| crystal | symmetry | functional | remark | formation enthalpy [eV per atom] | experimental value |
|---|---|---|---|---|---|
| Pb₃CdSn₂Te₆ | Amm2, No. 38 | rev-vdW-DF2 | - | -0.36 | - |
| ZrAuZn | P6₃/mmc, No. 194 | r2SCAN+SOC | - | -0.57 | - |
| Cs₂SnCl₂I₂ | I4/mmm, No. 139 | hybrid DFT (HSE06) | - | -1.51 | - |
| Mg₂In₃ | R-3m, No. 166 | hybrid DFT (HSE06) | - | -0.08 | - |
| IrPdCuGa | F-43m, No. 216 | DFT (r2SCAN) | - | -0.33 | - |
| CuAl2Se4 | I-42m | hybrid DFT (HSE06) | - | -0.72 | - |
| Mg5Zr3 | I4/mmm | MS2 | - | 0.09 | - |
| Ti₂NbRh₃ | P4/mmm, No. 123 | DFT (r2SCAN) | - | -0.70 | - |
| ordered Sr₀.₅Ca₀.₅PtGe₃ | Amm2, No. 38 | DFT-PBEsol | - | -0.64 | - |
| Sc₃N | R-3c, No. 167 | DFT (r2SCAN) | - | -0.97 | - |
| boehmite (HAlO₂) | Cmc2₁, No. 36 | r2SCAN+rVV10 | - | -2.54 | formation enthalpy = -994.2 kJ/mol (powder, 298 K, high-temperature oxide-melt drop solution calorimetry) |
| ordered Cs₀.₅Rb₀.₅Al₀.₅Ga₀.₅S₂ | C2, No. 5 | DFT (r2SCAN) | - | -1.40 | - |
| ZnGa₂GeO₆ | P-3m1, No. 164 | DFT (LDA) | doubtful: it includes the strain energy of another functional's geometry | -1.83 | - |
| ordered Rb₀.₅K₁.₅Se | P-4m2, No. 115 | DFT (LDA) | - | -1.23 | - |
| Hf₂ZrTe₄SSe | Cm, No. 8 | r2SCAN+D3(BJ)-ATM | - | -1.23 | - |
| ordered PdIn₀.₅Ga₀.₅ | Fm-3m, No. 225 | SCAN | - | -0.50 | - |
| IrCu7 | Fm-3m | DFT-PBEsol | - | 0.04 | - |
| Sc₄Pd₃PtZn₂ | Cm, No. 8 | DFT-PBEsol | - | -0.81 | - |
| LiAgSe | P6₃/mmc, No. 194 | DFT (LDA) | doubtful: it includes the strain energy of another functional's geometry | -0.53 | - |
| ordered Ga₀.₄Al₀.₆ | R-3m, No. 166 | DFT (r2SCAN) | - | 0.07 | - |
| TaMo₂N₃ | Amm2, No. 38 | BLYP | doubtful: it includes the strain energy of another functional's geometry | -0.67 | - |
| MoMn₃Ge₂C₂ | P3m1, No. 156 | r2SCAN+rVV10 | - | -0.11 | - |
| Ag₂HfAs₂ | P-3m1, No. 164 | r2SCAN-L | - | -0.32 | - |
| ordered Ta₀.₅Nb₀.₅Mo | P4/mmm, No. 123 | RPA@r2SCAN | - | -0.15 | - |
| MoPtAl₂ | P4/mmm, No. 123 | hybrid DFT (HSE06) | doubtful: it includes the strain energy of another functional's geometry | -0.64 | - |
| Ti2InGa | P4/mmm | optB86b-vdW | - | -0.35 | - |
| In₅AlP₆ | P-4m2, No. 115 | DFT-PBEsol | - | -0.26 | - |
| Hf3ZrN2S2 | P3m1 | MACE-MPA-0 (machine-learned potential) | - | -1.59 | - |
| Na₂YBiTe₄ | P2/m, No. 10 | WC | - | -0.96 | - |
| In₅GaP₅Bi | Pmm2, No. 25 | hybrid DFT (HSE06) | doubtful: it includes the strain energy of another functional's geometry | -0.25 | - |
| ordered Ca₀.₂Ba₀.₈Se₀.₆S₀.₄ | Cm, No. 8 | DFT (LDA) | doubtful: it includes the strain energy of another functional's geometry | -2.10 | - |
| Sc₂C | P6₃/mmc, No. 194 | DFT-PBEsol | - | -0.46 | - |